| Crystal | Symmetry | experimental value | Theory | Atomic volume [Å3/atom] |
|---|---|---|---|---|
| CaPaPt$_{2}$P$_{2}$ | No. 164 | - | r2SCAN meta-GGA | 19.6 |
| Zr3Mo3BP2 | P-62m | - | r2SCAN meta-GGA | 15.4 |
| eta-Cu2In | P63/mmc | - | r2SCAN meta-GGA | 14.9 |
| NaAgAl2Cl8 | I-4 | - | r²SCAN+rVV10 | 23.7 |
| RhPdSi | F-43m | - | DFT (PBEsol) | 14.5 |
| K2MgSnI6 | R3 | - | r²SCAN+rVV10 | 42.0 |
| Al$_{3}$Ge$_{5}$Si$_{2}$As$_{2}$ | No. 25 | - | r2SCAN meta-GGA | 22.5 |
| Sr2YbPt2 | P-3m1 | - | DFT (PBE) | 28.3 |
| (HF)(NF$_{3}$) | No. 4 | - | r²SCAN+rVV10 | 11.8 |
| RhZn2 | P4/mmm | - | r2SCAN meta-GGA | 16.4 |
| Li$_{2}$Se | No. 62 | Li2Se (Fm-3m): volume = 18.05 Å³/atom (diffraction) | r²SCAN+D4 | 16.6 |
| Ta6NbGe | I212121 | - | r2SCAN meta-GGA | 17.6 |
| Cs$_{2}$CrSnBr$_{6}$ | No. 123 | - | r²SCAN+rVV10 | 33.8 |
| TcRhSi2 | P21 | - | r2SCAN meta-GGA | 13.3 |
| TiReO5(CN) | No. 8 | - | r²SCAN+rVV10 | 14.6 |
| NaLaMgWO$_{6}$ | No. 4 | NaLaMgWO6 (C2/m): volume = 12.05 Å³/atom (diffraction) | r2SCAN meta-GGA | 12.0 |